Computed values

Task: estimate the PET-MAD-S 1.6 (machine-learned potential) result for K2AuBr3Cl (space group Amm2).
Answer: formation energy -1.38 eV/atom

Q: What does HISS give for alpha-titanium (ε_[0001] = -1%, uniaxial)?
A: The calculated band gap is 0.00 eV.
Experiment gives unstrained Ti (P63/mmc) a band gap of 0 eV (a metal, no gap).

Q: What does LDA give for ZrSn3Te8 (space group R-3m)?
A: The lowest optical phonon at the zone centre (negative if imaginary) is 22.92 cm⁻¹.

Task: estimate the PBEsol result for hexagonal TiNbGe (space group P$\bar{6}$2m, No. 189).
Answer: elastic constant C44 103.2 GPa, Poisson's ratio (Hill average) 0.291, longitudinal speed of sound in a polycrystal 6.226 km/s, transverse speed of sound in a polycrystal 3.380 km/s and elastic Debye temperature 444.8 K

Task: estimate the HSE06 result for tetragonal InAuPt$_2$ (space group P4/mmm, No. 123).
Answer: density of states within about 0.2 eV of the Fermi level 0.159 states/eV per atom and mean Fermi velocity 6.639 10⁵ m/s

Q: What does r2SCAN give for orthorhombic In$_4$BSb$_5$ (space group Imm2, No. 44) (+1% (001) biaxial strain)?
A: The lowest optical phonon at the zone centre (negative if imaginary) is 36.92 cm⁻¹.

Task: estimate the LDA result for rhombohedral AlYCO (space group R$\bar{3}$m, No. 166).
Answer: mean electron effective mass 0.37 m_e

Task: estimate the PBEsol result for tetragonal Cd$_4$MgSeS$_4$ (space group I$\bar{4}$, No. 82).
Answer: bulk modulus 58 GPa